3R-NbS2 (space group R3m) by optB88-vdW → lowest Γ-point phonon frequency excluding acoustic modes (imaginary reported as negative) 208.4 cm-1
CaMg6In2 (space group P4/mmm) by PET-OMat-S (machine-learned potential) → V/N 25.3 Å³/atom
MgSc2O4 (space group Imma) by BEEF-vdW → enthalpy of formation -3.35 eV/atom
TaNb5 (space group Cmmm) by DFT (PBEsol) → V/N 17.6 Å³/atom
NiRhAl2 (space group I-4m2) by hybrid DFT (HSE06) → lowest Γ-point phonon frequency excluding acoustic modes (imaginary reported as negative) 127.3 cm-1
Pb2BiSbSe5 (space group Cm) by DFT (r2SCAN) → average nearest-neighbor distance at the 6-coordinate Pb site 3.066 Å
CaGaP (space group P4/nmm) by DFT (r2SCAN) → crystal density 3.328 g cm⁻³, ⟨dNN⟩ 2.460 Å, unit-cell parameter a 4.069 Å, cell parameter along the c axis 8.488 Å, average nearest-neighbor distance at the 5-coordinate Ca site 2.886 Å
Ca3AlN (space group Pm-3m), on the lattice of Ca3GaN by r2SCAN+D3(BJ) → DOS near EF (about ±0.2 eV) 0.640 states/eV per atom
Ba4AsSe2F (space group P2/m) by DFT (PBEsol) → lowest Γ-point phonon frequency excluding acoustic modes (imaginary reported as negative) -81.71 cm-1
Pb4Cd2Se5Te (space group P-3m1), -0.75% biaxial strain in the (0001) plane by DFT (PBEsol) → lowest Γ-point phonon frequency excluding acoustic modes (imaginary reported as negative) 29.33 cm-1
LaIrSn3 (space group I4mm) by hybrid DFT (HSE06) → DOS near EF (about ±0.2 eV) 0.259 states/eV per atom, Hill shear modulus 31.20 GPa, Hill Young's modulus EH 83.78 GPa, C11 153.4 GPa, C12 46.53 GPa, C13 63.91 GPa
In3Ga5P2As6 (space group R3m), +1.6% biaxial strain in the (0001) plane by MACE-MPA-0+D3(BJ) (machine-learned potential) → V/N 24.9 Å³/atom
Mg2Zn2S3Se (space group R3m) by DFT (PBEsol) → lowest Γ-point phonon frequency excluding acoustic modes (imaginary reported as negative) 49.21 cm-1, orientation-averaged phonon thermal conductivity at 300 K 10.49 W/mK, κph(300 K) perpendicular to the c axis 12.75 W/mK, orientation-averaged phonon thermal conductivity at 300 K for isotopically pure material 10.88 W/mK
Ni2PtAu9 (space group C2/m) by PET-OMat-S (machine-learned potential) → transverse wave speed cT in a polycrystalline solid 1.069 km/s, Debye temperature ΘD from the average sound velocity 141.8 K
NbTi3Sb2P2 (space group P3m1), +1.5% uniaxial strain along [0001] by TASK → calculated band gap 0.00 eV
InNbO3 (space group R3m) by DFT (r2SCAN) (remark: without LO-TO splitting) → highest Γ-point phonon frequency 606 cm-1
Ba2Bi2O2TeS2 (space group C2/m) by HSE12s (remark: doubtful: the cell and its end members may not have kept one structure) → energy of mixing ΔE_mix (reference states: Ba2Bi2O2S3 and Ba2Bi2O2Te3, both in space group C2/m) 26.17 meV/atom
RhCu5 (space group Cmmm) by DFT (PBEsol) → V/N 11.8 Å³/atom
theta-TaN (space group P-6m2), -1.5% biaxial strain in the (10-10) plane by PET-MAD-S 1.6 (machine-learned potential) → E_strained − E_unstrained 9.822 meV/atom, average of the two in-plane principal stresses (tension taken as positive) -10.31 GPa
ZnO (space group I4cm), -4.5% biaxial strain in the (110) plane by DFT (r2SCAN) → unit-cell parameter a 6.394 Å, cell parameter along the c axis 4.969 Å, crystal density 5.341 g cm⁻³, ⟨dNN⟩ 1.878 Å, shortest O–neighbor distance in the first coordination shell 1.854 Å, maximum first-shell bond length around oxygen 1.999 Å [measured: unstrained ZnO (zincite, P63mc): density 5.68 g/cm³ (specific gravity)]
ordered AlP0.5As0.5 (space group Pmc2_1), +0.5% uniaxial strain along [100] by DFT (r2SCAN) → lowest Γ-point phonon frequency excluding acoustic modes (imaginary reported as negative) 80.50 cm-1, orientation-averaged phonon thermal conductivity at 300 K 48.76 W/mK, orientation-averaged phonon thermal conductivity at 300 K for isotopically pure material 48.76 W/mK
CdGa4Bi4O (space group R3m) by DFT (PBEsol) → V/N 28.5 Å³/atom
NbCo4Al (space group F-43m) by DFT (r2SCAN) → calculated band gap 0.00 eV
HgBe3S2Te2 (space group P3m1) by DFT (PBEsol) → V/N 20.8 Å³/atom
FePt2Ni (space group P4/mmm), -0.5% biaxial strain in the (001) plane by DFT (PBEsol) → calculated band gap 0.00 eV
BaSrAg2Te2F2 (space group P4mm) by SCAN → calculated band gap 1.76 eV
Ga3AlP2Sb2 (space group R3m), +2.4% uniaxial strain along [11-20] by PET-OMAD-S (machine-learned potential) → E_strained − E_unstrained 3.298 meV/atom, uniaxial normal stress (compression negative) 1.824 GPa
COS (space group R3m), at 3 GPa by MACE-MPA-0+D3(BJ) (machine-learned potential) → V/N 18.7 Å³/atom
AuIn2Ga (space group R3m) by DFT (r2SCAN) → DOS near EF (about ±0.2 eV) 0.350 states/eV per atom, mean magnitude of the group velocity on the Fermi surface 11.18 10⁵ m/s, ħω_p (directional average) 7.497 eV, ab-plane unscreened plasma frequency 7.185 eV, ħω_p,c 8.084 eV, ⟨ρλ⟩ (orientational average) 10.97 10⁻¹⁶ Ω m²
bismuth oxyselenide (space group I4/mmm), at 5 GPa by DFT-LDA → V/N 16.9 Å³/atom [measured: Bi2O2Se (I4/mmm) at ambient pressure: volume 18.49 Å³/atom (diffraction)]
Y3Sc2Ga2N7 (space group R-3m) by DFT (PBEsol) (remark: doubtful) → static dielectric constant 61.8
Hg3NI3 (space group Pm) by PET-OMat-S (machine-learned potential) (remark: without LO-TO splitting) → highest Γ-point phonon frequency 487 cm-1